Simulation summary

Formula & Space group & Case & Method & Remark & Result & observed \\
\hline
t-Te & - & external pressure of 0.5 GPa & PBE+D3(BJ) & - & a-axis length 4.280 Å; lattice parameter c 5.975 Å; D_calc 6.707 g/cm3; mean NN distance 2.919 Å; shortest bond length from Te to its first coordination sphere 2.919 Å; distance from tellurium to the furthest atom in its first coordination sphere 2.919 Å & Te (A8, P3121) at ambient pressure: a = 4.45, c = 5.88 Å; Te (P3121) at ambient pressure: density 6.1 g/cm³ \\
InCuOTe & Pmm2 & - & GGA-PBE & - & ΔEf -0.45 eV per atom & - \\
Ta3NbC4 & Pm-3m & (001)-plane biaxial strain: +2.4% & SevenNet-l3i5 (machine-learned potential) & - & atomic volume 11.7 Å3/atom & - \\
Ba2BiTaO6 & P4/mmm & - & GGA-PBE & - & atomic volume 16.3 Å3/atom & - \\
Ba2ZrHfO6 & P4/mmm & fixed Ba2ZrTiO6 cell & GGA-PBE & - & effective mass of electrons 0.49 m_e & - \\
In2GaSb3 & I-4m2 & - & GGA-PBE & - & atomic volume 34.3 Å3/atom & - \\
3C-SiC & - & (111)-plane biaxial strain: +1% & rSCAN & - & theoretical direct band gap 4.993 eV & unstrained SiC (3C, F-43m): smallest direct gap 6.0 eV (298 K) \\
LiGaAsCl & I2_12_12_1 & external pressure of 3 GPa & GGA-PBE & - & distance from arsenic to the furthest atom in its first coordination sphere 2.573 Å; change in cell volume -9.175 % & - \\
wurtzite SiGe & - & - & AM05 & - & G_VRH 55.92 GPa; aggregate Young's modulus Y (VRH) 136.0 GPa; ΔE relative to the ZB phase 11.27 meV per atom & - \\
NbTi3O8 & Pmm2 & -2.4% biaxial strain in the (010) plane & r²SCAN & - & distance from titanium to the furthest atom in its first coordination sphere 2.031 Å; strain component in the direction normal to (010) 2.787 % & - \\
SnC & P6_3mc & - & WC & - & theoretical direct band gap 1.082 eV & - \\
Zr3Si3N8 & R3 & uniaxial strain ∥ [0001]: +1% & MACE-MPA-0+D3(BJ) (machine-learned potential) & - & strain energy 0.826 meV per atom; stress along the uniaxial loading direction (positive for tension) 2.259 GPa & - \\
PtS2 & P-3m1 & uniaxial strain ∥ [1-100]: -1.6% & PET-MAD-S 1.6+D3(BJ) (machine-learned potential) & doubtful: it relaxed to a cell whose proportions differ from the given one's by over 8% & atomic volume 18.5 Å3/atom & unstrained PtS2 (P-3m1): volume 18.26 Å³/atom (diffraction) \\
In3GaP3Sb & Pmm2 & - & GGA-PBEsol & - & distance from antimony to the furthest atom in its first coordination sphere 2.760 Å & - \\
TiWNi2 & P4/mmm & - & PET-OMat-S (machine-learned potential) & - & C44 101.6 GPa; polycrystalline Poisson's ratio ν (Hill average) 0.337; longitudinal wave speed cL in a polycrystal 5.113 km/s; isotropic aggregate VS 2.536 km/s; Debye temperature (elastic) 357.6 K & - \\
Ga2ZnO4 spinel & - & - & GGA-PBE & - & D_calc 5.890 g/cm3; mean NN distance 2.008 Å; a-axis length 8.464 Å; mean bond length between the Ga site and its 6 nearest neighbours 2.022 Å & density 6.17 g/cm³ (spinel, single crystal), a = 8.34 Å (H1_1 (spinel type), diffraction) \\